A neutral vacant O site (next to 2 Cr) in trigonal Cr2TiSr3O9 (space group No. 156) (45 atoms per supercell) was studied in PBEsol, where its mean radial shift ⟨Δr⟩ of the defect's first neighbours (negative if inward) equals 0.164 angstrom and its maximum displacement of a host atom from its unrelaxed position equals 0.167 angstrom.
Within PBEsol, a S substitutional on Cl in monoclinic CsClF2 (space group No. 12) (sublattice concentration 1/8) is found to have a cell spin magnetic moment of 1 μ_B and a largest local magnetic moment (spin contribution) of 0.374 μ_B.
Within r2SCAN, a (100) thin film of Ni3Ru4 (roughly 8 Å in thickness, a {221} face of the cubic parent, outermost ruthenium substituted with iron) (remark: doubtful) is found to have a work function Φ of 4.39 eV.
Within rVV10, a neutral vacant Br site (site 3 of 8) in orthorhombic ThHfCa2Br12 (space group No. 25) (32 atoms per supercell) is found to have a mean radial shift ⟨Δr⟩ of the defect's first neighbours (negative if inward) of 0.168 angstrom and a maximum displacement of a host atom from its unrelaxed position of 0.219 angstrom.
Within r²SCAN+rVV10, the neutral Sr self-interstitial in monoclinic IrHfSr2O6 (space group No. 12) (30 atoms per supercell) is found to have an electronic DOS in a window of about ±0.4 eV centered on the Fermi energy of 0.267 states/eV per atom, a spin polarisation in the vicinity of the Fermi level of -28.55 %, a cell spin magnetic moment of 0.990 μ_B and a largest local magnetic moment (spin contribution) of 0.260 μ_B.
A Sb substitutional on Sn (next to 4 S and 2 Se) in monoclinic SnZrS3Se (space group No. 12) (sublattice concentration 1/4) was studied in vdW-DF-cx (remark: doubtful: it includes the strain energy of another functional's geometry), where its energy of substitution equals 0.47 eV.
The (110) surface of Pt5Pd (space group P4/mmm) (5.9 Å film) was studied in r2SCAN, where its work function Φ equals 5.61 eV.
Within TM, an O substitutional on B (site 1 of 5) in monoclinic MgB7 (space group No. 12) (sublattice concentration 1/56) (remark: doubtful: the moment doesn't fit the electron count, so bands are partly filled on this k-mesh) is found to have a calculated largest energy gap near the Fermi level of 0.317 eV and a calculated highest occupied to lowest unoccupied eigenvalue gap of 0.000 eV. As measured, undoped MgB7 (Imma) has a band gap of 1.9 eV (single crystal, UV-vis spectroscopy).
A neutral In vacancy (next to 2 Sb and 4 Se) in In4SbSe3 (space group I4/mmm) (32-atom cell, from the pure elements) was studied in r2SCAN, where its energy of formation equals 0.52 eV.
Within vdW-DF-C09, a (110) thin film of AlZnIr2 (~13 Å thick) (remark: doubtful) is found to have an electronic DOS in a window of about ±0.2 eV centered on the Fermi energy of 0.542 states/eV per atom.
monoclinic Mo2ZrO8 (space group No. 15) was studied in r2SCAN, where its Mo–neighbour distance averaged over the 5 closest atoms equals 1.875 angstrom.
Ge3NO4F3 (space group R3) was studied in r²SCAN+rVV10, where its atomic volume equals 15.6 Å³ per atom.
Within BEEF-vdW, Mn2FeNi2 (space group C2/m) is found to have an electronic DOS in a window of about ±0.4 eV centered on the Fermi energy of 1.298 states/eV per atom, a spin polarisation in the vicinity of the Fermi level of -14.65 % and a largest local magnetic moment (spin contribution) of 2.468 μ_B.
Within PBEsol, a (001)-oriented surface of monoclinic PdIrSr4 (space group No. 15) (film thickness 6.4 Å) is found to have a work function Φ of 2.48 eV.
An As substitutional on S (site 2 of 2) in orthorhombic ordered Cd0.5Zn0.5S0.75Se0.25 (space group No. 42) (sublattice concentration 1/12) was studied in r2SCAN, where its energy of substitution equals 2.33 eV.
hexagonal SnNi2Zr (space group No. 194) was studied in MACE-MPA-0 (machine-learned potential), where its lowest Γ-point phonon frequency excluding acoustic modes (imaginary reported as negative) equals 94.26 cm⁻¹.
The (100) surface of CuTa2O6 (space group Imm2) (11.3 Å film) was studied in r²SCAN+D3(BJ)-ATM, where its largest local magnetic moment (spin contribution) equals 0.644 μ_B.
A neutral vacant Ba site (site 1 of 2) in rhombohedral ZnAu2PtBa6 (space group No. 146) (pure-element reservoirs, 30-atom supercell) was studied in r²SCAN+SOC (remark: doubtful: it includes the strain energy of another functional's geometry), where its energy of formation equals 1.46 eV.
Within HSE12s, a (11-20)-oriented surface of trigonal Zn6RhY2 (space group No. 164) (film thickness 11.1 Å) is found to have a calculated bandgap energy of 0.00 eV.
A (010)-oriented surface of monoclinic ZnCd2Te3 (space group No. 9) (film thickness 6.7 Å) was studied in r²SCAN+D3(BJ)-ATM (remark: doubtful: it includes the strain energy of another functional's geometry), where its γ_surf equals 0.39 J/m2.
Within PBEsol, a Sb substitutional on As (site 4 of 4) in orthorhombic Ga6InAs7 (space group No. 44) (sublattice concentration 1/14) is found to have an energy of substitution of 0.51 eV.
A neutral O vacancy in Ra2ScPtO6 (space group Fm-3m) (40-atom cell, from the pure elements) was studied in PBEsol, where its energy of formation equals 2.60 eV.
Within r2SCAN, the (110) surface of ScZrZn2 (space group P4/mmm) (9.2 Å film) is found to have a nearest-neighbor distance averaged over all atoms of 2.817 angstrom, a film thickness (nucleus to nucleus) of 7.327 angstrom and a minimum distance between any two atoms of 2.768 angstrom.
A vanadium substitutional on Hf in trigonal Zr2HfS4Se2 (space group No. 156) (sublattice concentration 1/4) was studied in rVV10, where its cell spin magnetic moment equals 1 μ_B and its largest local magnetic moment (spin contribution) equals 1.166 μ_B.
A neutral vacant vanadium site (next to 8 Pd and 4 V) in monoclinic Pd7V5 (space group No. 12) (supercell of 36 atoms, under vanadium-rich conditions) was studied in r2SCAN (remark: doubtful), where its energy of formation equals 0.45 eV.
A neutral Li interstitial defect in trigonal VPbAsO6 (space group No. 149) (27 atoms per supercell) was studied in HSE06, where its calculated highest occupied to lowest unoccupied eigenvalue gap equals 0.076 eV, its cell spin magnetic moment equals 1 μ_B and its largest local magnetic moment (spin contribution) equals 0.385 μ_B.
triclinic BiAg6SbS4Se4 (space group No. 1) was studied in r2SCAN, where its mixing energy relative to Ag3SbS2Se2 and Ag3BiS2Se2 in the C2 structure equals 2.921 meV atom⁻¹.
Within r2SCAN, cubic Al4Cu4La3 (space group No. 217) (remark: doubtful: it includes the strain energy of another functional's geometry) is found to have a ΔH_f of -0.35 eV/atom.
A neutral vacant Pd site in orthorhombic Pd2Fe5Mn (space group No. 47) (32 atoms per supercell) was studied in PBEsol, where its mean radial shift ⟨Δr⟩ of the defect's first neighbours (negative if inward) equals -0.072 angstrom and its maximum displacement of a host atom from its unrelaxed position equals 0.178 angstrom.
A (110)-oriented surface of monoclinic Sc2Sr2O5 (space group No. 12) (film thickness 7.7 Å) was studied in r2SCAN, where its CBM depth below vacuum equals 0.71 eV.
Within HSE06, the (11-20) surface of Mn2AuC (space group R-3m) (8.6 Å film) (remark: doubtful) is found to have a work function Φ of 4.17 eV.
Within PBEsol, a neutral vacant Sr site in tetragonal Al3MgSr (space group No. 119) (pure-element reservoirs, 45-atom supercell) is found to have an energy of formation of 3.11 eV.